- Na2TeO3 (P-3): PBEsol volume 15 Å³/atom [measured: Na2TeO3 (P21/c): volume = 14.67 Å³/atom (diffraction)]
- Al2NP (P3m1): HSE06 computed band gap 0.2 eV
- Li-Mg compound Li₂Mg (I4/mmm): r2SCAN density of states within about 0.4 eV of the Fermi level 0.446 states/eV per atom
- In3P2Sb (Imm2), (100) surface, 8.6 Å film: r2SCAN+D3(BJ) (remark: doubtful: it includes the strain energy of another functional's geometry) surface energy 0.7 J/m2